formula & symmetry & case & theory & remark & result & expt. \\
\hline
hexagonal SnVH & P$\bar{6}$m2, hexagonal & - & GGA-PBEsol & - & incompressibility 135 GPa & - \\
tetragonal Ni$_2$SrGe$_2$(100) slab & I4/mmm, tetragonal & 12.4 Å thick & GGA-PBEsol & - & ⟨d$_{NN}$⟩ 2.483 Å; extent of the slab's atomic coordinates along the surface normal 10.62 Å; separation of the closest pair of atoms 2.277 Å & - \\
hexagonal GaS & P6$_3$mc, hexagonal & two-dimensional structure, 3 ML & PBE+D3(BJ) & - & valence band maximum below the vacuum level 5.78 eV & GaS (P63/mmc): ionisation energy = 6.5 eV (ultraviolet photoemission in ultrahigh vacuum) \\
orthorhombic ordered Ta$_{0.75}$Nb$_{0.25}$C & Cmmm, orthorhombic & point defect Cl$_{\mathrm{C}}$ (next to 1 Nb and 5 Ta), 1 of 16 replaced & rSCAN & - & density of states within about 0.4 eV of the Fermi energy 0.336 states/eV per atom & - \\
orthorhombic PtSi & Pnma & (001) surface, 5.9 Å film & GGA-PBEsol & - & ⟨d$_{NN}$⟩ 2.406 Å; extent of the slab's atomic coordinates along the surface normal 4.843 Å; separation of the closest pair of atoms 2.381 Å & - \\
geikielite (TiMgO$_3$) & - & - & WC & doubtful: it includes the strain energy of another functional's geometry & enthalpy of formation -3.05 eV atom⁻¹ & formation enthalpy = -1570 kJ/mol (298 K, Kubaschewski's thermochemical tables) \\
wurtzite AlP & P63mc & (11-20) surface, 5.8 Å film & WC & - & calculated lowest direct band-gap energy E$_{dir}$ 1.490 eV & bulk AlP (cubic, F-43m): smallest direct gap = 3.6 eV (4.2 K, at Γ point) \\
B2 OsTi(110) slab & Pm$\bar{3}$m, cubic & 8.7 Å thick & GGA-PBEsol & - & density of states within about 0.2 eV of the Fermi energy 0.702 states/eV per atom & - \\
monoclinic Ta$_3$Si$_2$Ge$_4$ & C2, monoclinic & - & r²SCAN & doubtful: it includes the strain energy of another functional's geometry & mixing enthalpy with respect to P6222 TaSi$_2$ and P6222 TaGe$_2$ 22.21 meV/atom & - \\
hexagonal NiSe & P6$_3$/mmc, hexagonal & point defect Ni$_{\mathrm{Se}}$[0], supercell of 32 atoms & r²SCAN & - & density of states within about 0.4 eV of the Fermi energy 0.755 states/eV per atom & - \\
HfTaS2Te2 & P2/m & sheet, 1 layer & r2SCAN+rVV10 & - & vacuum work function 4.72 eV & - \\
Ni3Zn2O8 & P63mc & neutral Ni-on-Zn antisite (6-fold site), 26-atom cell & PBE0 & - & calculated largest energy gap near the Fermi level 2.178 eV; calculated E$_{LUMO}$ − E$_{HOMO}$ 2.178 eV; net spin magnetization integrated over the cell 2 Bohr magnetons; max. atomic spin moment m$_s$ 1.620 Bohr magnetons & - \\
trigonal GeSi$_3$C$_3$Sn & P3m1, trigonal & point defect Cu$_{\mathrm{i}}$[0], 32-atom cell, μ$_i$ = μ$_i$(pure element) & GGA-PBEsol & - & ΔE$_f$ 1.12 eV & - \\
HfZr5N6 & P-6m2 & - & r²SCAN & - & unit-cell edge length a 3.177 Å; lattice parameter c 16.44 Å & - \\
Pt & - & point defect Ni$_{\mathrm{Pt}}$, 12.5% Ni doping & GGA-PBEsol & - & density of states within about 0.4 eV of the Fermi energy 1.430 states/eV per atom; spin polarization near the Fermi level -22.82 %; max. atomic spin moment m$_s$ 0.907 Bohr magnetons & - \\
orthorhombic PtGe$_2$ & Pnnm, orthorhombic & - & GGA-PBE & - & cell volume per atom 18.2 A^3/atom & volume = 17.39 Å³/atom (diffraction) \\